Simulation summary

Within DFT-HSE06, CaSb4Te7 [P-3m1] is found to have a calculated electronic band gap of 0.76 eV.

Sr3Sc4O9 [R3] was studied in DFT-HSE06, where its calculated electronic band gap equals 5.13 eV.

BiSc3S6 [P21/m] was studied in r2SCAN+D4, where its calculated electronic band gap equals 1.83 eV.

Within G0W0 with spin-orbit coupling, SrCaYBiO6 [P21] is found to have a calculated electronic band gap of 4.44 eV.

Within PBE0, NiAl7W12O48 [P1] is found to have a calculated electronic band gap of 2.87 eV.

Pb4SnTeS4 [R3m] was studied in DFT-r2SCAN, where its calculated electronic band gap equals 0.55 eV.

BaInAlTe4 [I222] was studied in DFT-r2SCAN, where its calculated electronic band gap equals 1.59 eV.

ordered Mg0.25Zn0.75S [P-43m] was studied in DD-r2SCANH with spin-orbit coupling, where its calculated electronic band gap equals 4.29 eV. Measurements on Mg0.25Zn0.75S (alloy, P63mc) find a band gap of 3.95 eV (film, 300 K, optical transmission).

Within DFT-HSE06, TaSi15C16 [Cm] is found to have a calculated electronic band gap of 0.51 eV.

podlesnoite (BaCa2(CO3)2F2) was studied in DFT-HSE06, where its calculated electronic band gap equals 6.76 eV.

Sr16Y7ScTa8O48 [I4/m] was studied in DFT-HSE06, where its calculated electronic band gap equals 5.35 eV.

copper(I) dicyanamide [Cmcm] was studied in DD-r2SCANH with spin-orbit coupling, where its calculated electronic band gap equals 4.13 eV.

Cu4MnTe4 [P-3m1] was studied in DFT-r2SCAN, where its calculated electronic band gap equals 0.00 eV.

Sr8Cu7ZnF32 [Immm] was studied in r2SCAN+U, where its calculated electronic band gap equals 3.46 eV.

Within DFT-r2SCAN, β-NbPd3 [Pmmn] is found to have a calculated electronic band gap of 0.00 eV.

Within DFT-HSE06, Pb8Te [I4/mmm] is found to have a calculated electronic band gap of 0.00 eV.

Within DFT-HSE06, AgCdAlTe3 [Cm] is found to have a calculated electronic band gap of 1.33 eV.

Ba2SrMoO6 [P21/c] was studied in DFT-HSE06, where its calculated electronic band gap equals 3.61 eV.

Within DFT-HSE06, wurtz-stannite copper cadmium tin sulphide is found to have a calculated electronic band gap of 1.14 eV. Measurements on Cu2CdSnS4 (tetragonal, I-42m) find a band gap of 1.38 eV.

Within DFT-r2SCAN, Ba2BiInS5 [Cmc21] is found to have a calculated electronic band gap of 1.85 eV. In experiments on it, the band gap is 1.55 eV (UV-vis-NIR optical absorption).

Ca4ZrN4 [P-1] was studied in DFT-HSE06, where its calculated electronic band gap equals 2.15 eV.

S2O5F2 [P-421c] was studied in DD-r2SCANH, where its calculated electronic band gap equals 11.57 eV.

Within DFT-r2SCAN, Y2CuSe [Cmcm] is found to have a calculated electronic band gap of 0.00 eV.

gamma-indium(II) selenide [R3m] was studied in r2SCAN+rVV10, where its calculated electronic band gap equals 0.80 eV. Experiment gives it a band gap of 1.29 eV (γ).

Within DFT-HSE06, Lu11Y12HfO26(O2)11 [P1] is found to have a calculated electronic band gap of 3.30 eV.

Ba5Au2O8 [I4/mmm] was studied in DFT-HSE06, where its calculated electronic band gap equals 2.84 eV.

BaGaN [C2/m] was studied in r2SCANh, where its calculated electronic band gap equals 0.00 eV.

Within DFT-HSE06, InSb3Se6 [R3m] is found to have a calculated electronic band gap of 0.54 eV.

indium(I) tetrafluoroborate [Pnma] was studied in G0W0 with spin-orbit coupling, where its calculated electronic band gap equals 7.59 eV.

Within r2SCAN+U, divanadium trioxide [Ibca] is found to have a calculated electronic band gap of 0.99 eV. When V2O3 (phase not stated) is measured, the band gap is 0.66 eV (low-temperature insulating phase).

Within GW (G0W0 from r2SCAN), Cd5Te4S [R3m] (start: r²SCAN) is found to have a calculated electronic band gap of 1.35 eV.

Cs2ZnSe2 [Ibam] was studied in DFT-HSE06, where its calculated electronic band gap equals 3.10 eV.